DFT results

| Compound | Symmetry | System | Method | Remark | Result | observed |
|---|---|---|---|---|---|---|
| ordered GaP0.6As0.4 | Imm2 | - | optB88-vdW | - | orientationally averaged effective hole mass (harmonic average) 0.135 m_0 | - |
| 2H-Si | - | +1% biaxial strain in the (11-20) plane | HSE06 | without LO-TO splitting | ω_max(Γ) 518 cm^-1 | unstrained Si (4-layer polytype, P63/mmc): highest zone-centre phonon = 516 cm⁻¹ (powder, Raman at room temperature) |